DFT results

KLiZnS$_{2}$ (potassium lithium zinc sulfide) in I$\bar{4}$m2 was studied in PBE0, where its theoretical band gap E$_{g}$ equals 4.4 eV.
Within hybrid DFT (HSE06), Ag$_{8}$SF$_{6}$ in R$\bar{3}$ (+1.5% biaxial strain in the (10-10) plane) is found to have a theoretical band gap E$_{g}$ of 1.1 eV.
Within rVV10, ZrNi$_{2}$B$_{2}$ (zirconium nickel boride) in I4/mmm is found to have a cell volume per atom of 11 A^3/atom.
TiTa$_{2}$VC$_{2}$ (titanium tantalum vanadium carbide) in Pm was studied in DFT (PBEsol), where its polycrystalline longitudinal sound velocity equals 6.115 km s⁻¹, its transverse acoustic velocity v$_{T}$ in polycrystalline form equals 3.439 km s⁻¹ and its θ$_{D}$^el equals 489.9 K.
Measurements on CdZn3O4 (alloy, P63mc) find a band gap of 2.46 eV (film, near-band-edge luminescence). CdZn$_{3}$O$_{4}$ (cadmium zinc oxide) in P$\bar{4}$3m (on the lattice of MgZn3O4) was studied in hybrid DFT (HSE06), where its theoretical band gap E$_{g}$ equals 2.0 eV.
Within PET-MAD-S 1.6 (machine-learned potential), Sc$_{3}$ZrSb$_{2}$ (scandium zirconium antimonide) in P$\bar{4}$m2 is found to have a bulk modulus B$_{0}$ of 74 GPa.
Within r2SCAN+rVV10, BaSrLaRuO$_{6}$ in R3 (+1.5% uniaxial strain along [11-20]) (remark: not the ground state) is found to have a maximum local spin moment of 1.806 μ_B.
Al$_{2}$BP$_{3}$ in P3m1 (-1.5% biaxial strain in the (0001) plane, other dimensions held) was studied in hybrid DFT (HSE06), where its theoretical direct gap E$_{g}$,dir equals 2.267 eV.
Cu$_{2}$NiSiSe$_{2}$Te$_{2}$ in C2 was studied in DFT (LDA) (remark: doubtful: it includes the strain energy of another functional's geometry), where its formation enthalpy equals -0.1 eV per atom.
the Mg-V-Zr compound Mg$_{2}$V$_{2}$Zr in I4/mmm was studied in PET-OMAD-S (machine-learned potential) (remark: not the ground state), where its minimum optical phonon frequency ω$_{min}$ at the Γ point (imaginary modes negative) equals 73.49 1/cm.
the Sc-Zr-Co-Zn compound ScZrCoZn in P4mm (+4.5% shear strain between [001] and [100]) was studied in DFT (r2SCAN), where its Fermi-surface average of v$_{F}$ equals 3.022 10⁵ m/s, its spin polarization near the Fermi level equals 0.21 %, its E$_{strained}$ − E$_{unstrained}$ equals 7.493 meV atom⁻¹ and its shear stress component equals 3.074 GPa.
CrCo2 in Immm was studied in PET-OMat-S (machine-learned potential), where its formation enthalpy equals 0.1 eV per atom.
Co2AgSn4 in R-3m was studied in r2SCAN+rVV10, where its cell volume per atom equals 19 A^3/atom.
Within HSE06+BSE, MgZn2S3 in P3m1 is found to have a n(589 nm) with excitonic effects of 2.476.
the Zr-Pd-Au compound ZrPd$_{3}$Au$_{2}$ in Cmmm (-1% biaxial strain in the (001) plane) was studied in hybrid DFT (HSE06), where its cell volume per atom equals 16 A^3/atom.
CoPS$_{4}$ in C2/m was studied in r2SCAN+rVV10, where its minimum optical phonon frequency ω$_{min}$ at the Γ point (imaginary modes negative) equals 207.6 1/cm.